Calculated properties

formula, space group, case, experimental value, functional, result
Ca3Ti2O7, Cmc21, -, -, DFT-r2SCAN, volume 12.0 Å³/atom
FeCoPd6, "P4/mmm, no. 123", (001) plane strained biaxially by -0.75%, -, HSE03, magnetic moment 0.98 μB/atom
H2Ca2O3, "P-3m1, no. 164", "ε_[11-20] = -0.8%, uniaxial", -, rev-vdW-DF2, electron effective mass 0.52 m_e
Ba2LaRuO6, "R-3, no. 148", -, -, B3LYP, magnetic moment 0.30 μB/atom
C7H9N, C2/c, at 3 GPa, "C7H9N (C2/c) at ambient pressure: volume 9.41 Å³/atom (150 K, diffraction)", PET-MAD-S 1.6+D3(BJ) (machine-learned potential), volume 7.4 Å³/atom
SrGeH6, "R-3m, no. 166", -, -, PET-MAD-S 1.6 (machine-learned potential), volume 10.5 Å³/atom
C7H5I2NO2, "P-1, no. 2", -, -, r²SCAN+D3(BJ), volume 13.3 Å³/atom
Au2InGaTe4, "I-42m, no. 121", -, -, DFT-r2SCAN, elastic constant C44 24.12 GPa; Poisson's ratio (Hill average) 0.350; longitudinal speed of sound in a polycrystal 3.208 km/s; transverse speed of sound in a polycrystal 1.541 km/s; elastic Debye temperature 163.1 K